DFT results

Mg3GaAlO6 in R3m, +0.5% uniaxial strain along [0001]; r²SCAN; cell volume per atom 10.8 Å^3/atom
SnSiO4 in Pc; TPSS (remark: doubtful); harmonic mean of the directional hole effective masses 4.433 m_0
K2SeBr6 in Fm-3m, +2% uniaxial strain along [111], other dimensions held; GGA-PBE (remark: doubtful); electron effective mass 0.41 m_0
InAl2GaO6 in R3, ε_biax = +2% in the (0001) plane; GGA-PBE; εs 15.2
MnFeCo in I4mm, +1.12% shear strain between [100] and [001]; MACE-MPA-0 (machine-learned potential); strain energy Es 0.556 meV per atom; shear stress component 1.417 GPa
MgCdZnTe3 in P3m1; GGA-PBE (remark: doubtful); εs 10.9
double perovskite MgPb2TeO6 in Fm-3m; GGA-PBEsol; calculated lowest direct bandgap 2.587 eV
SiSeH2 in P4/mmm; PET-OMAD-S (machine-learned potential); heat of formation 0.19 eV atom⁻¹
LaB2O4Cl in P-1, P = 12 GPa; GGA-PBEsol; a-axis length 4.128 Å; cell length b 6.409 Å; lattice parameter c 7.507 Å; theoretical density 4.619 g/cc; avg. NN distance rNN 1.626 Å; shortest center-to-vertex distance in the La coordination polyhedron 2.344 Å [experiment: LaB2O4Cl (P-1): a = 4.235, b = 6.622, c = 8.193 Å (diffraction, on the paper's own axes)]
ZrGeO4 in I-4m2; HSE06@PBE; calculated band gap 4.62 eV
SnSi2C3 in P3m1; revTPSS; harmonic mean of the directional hole effective masses 0.488 m_0
cubic calcium titanium oxide in Pm-3m; WC (remark: doubtful); harmonic mean of the directional hole effective masses 1.148 m_0
Mg10GeBi in C2, ε_biax = +1.6% in the (001) plane; AM05; cell volume per atom 22.8 Å^3/atom
vacancy-ordered double perovskite caesium hexachloroplatinate, ε_biax = +0.75% in the (001) plane; CHGNet 0.3.0 (machine-learned potential); cell volume per atom 31.9 Å^3/atom [experiment: unstrained Cs2PtCl6 (Fm-3m): volume = 29.41 Å³/atom (diffraction)]
NbWS2Se2 in P-6m2, P = 2 GPa; PBE+D3(BJ); D(E) averaged from about 0.2 eV below to about 0.2 eV above EF 0.486 states/eV per atom
GeSi2 in P-3m1; HSE; calculated band gap 1.16 eV
In2Al4NSb5 in P3m1; DFT-LDA; cell volume per atom 26.8 Å^3/atom
soda niter (sodium nitrate), ε_biax = -1.2% in the (0001) plane; GGA-PBEsol; cell volume per atom 12.3 Å^3/atom [experiment: unstrained NaNO3 (R-3c): volume = 12.48 Å³/atom (293 K, diffraction)]
Li2IrGa in F-43m; GGA-PBEsol; heat of formation -0.36 eV atom⁻¹
Co4GeSi3 in R3, ε_biax = +1% in the (0001) plane; GFN1-xTB (tight binding); strain energy Es 1.893 meV per atom; direction-averaged in-plane stress σip (positive for tension) 2.510 GPa
PbSiP2 in R3m, ε_biax = +0.8% in the (0001) plane; HSE; calculated lowest direct bandgap 1.558 eV
wurtzite cadmium telluride in P63mc; SevenNet-l3i5 (machine-learned potential); Voigt–Reuss–Hill shear modulus 11.26 GPa; VRH Young's modulus 30.64 GPa; C11 51.80 GPa; C12 31.22 GPa; C13 26.04 GPa; C33 60.28 GPa [experiment: CdTe (F-43m): shear modulus = 14.2 GPa; CdTe (zincblende, F-43m): Young's modulus = 37 GPa]
HfSnO4 in Cmmm; GGA-PBE; calculated lowest direct bandgap 1.938 eV
K2BiSbTe4 in C2/m, using the Tl2BiSbTe4 cell parameters; GGA-PBEsol; θD from the mean sound velocity 187.4 K
PbGeSSe in Pm, ε_biax = -2.4% in the (001) plane; PBE0; calculated lowest direct bandgap 1.771 eV
Zr2S3Se, two-dimensional (2D) nanosheet; HSEsol; calculated lowest direct bandgap 1.486 eV
GeS, sheet; LAK; calculated lowest direct bandgap 1.992 eV
Hf2ZrGeO8 in P2/m; DFT-LDA; calculated band gap 2.48 eV
Mo2S2SeTe in P3m1; HSE; calculated band gap 0.73 eV
La2Pd4Ga3Al3 in P6/mmm, +2% biaxial strain in the (10-10) plane; GGA-PBE (remark: doubtful); strain energy Es 8.171 meV per atom
Sr2HfRuO6 in I4/m, -1% biaxial strain in the (100) plane; GGA-PBE; lattice parameter c 8.050 Å; theoretical density 7.041 g/cc; avg. NN distance rNN 2.125 Å; shortest center-to-vertex distance in the Sr coordination polyhedron 2.634 Å; distance from strontium to the furthest atom in its first coordination sphere 3.067 Å; strain perpendicular to the (100) plane 0.850 %
In2GaN3 in P3m1; r²SCAN; cell volume per atom 14.2 Å^3/atom